Benchmark for beta-FeMoO4 (C2/m)

### Formation energy
| source | value | notes |
|---|---|---|
| r²SCAN+U | -1.842 eV/atom | calculated |
| r²SCAN+U+rVV10 | -1.819 eV/atom | calculated |
| lab | -1060 kJ/mol, or -1.831 eV/atom | formation enthalpy, 298 K, Kubaschewski's thermochemical tables |
| lab | -1060.2 kJ/mol, or -1.8314 eV/atom | formation enthalpy, monoclinic, 298 K |

### Density
| source | value | notes |
|---|---|---|
| r²SCAN+U | 4.33 g/cm³ | calculated |
| r²SCAN+U+rVV10 | 4.39 g/cm³ | calculated |
| lab | 4.368 g/cm³ | β (MnMoO4 type, monoclinic), X-ray density |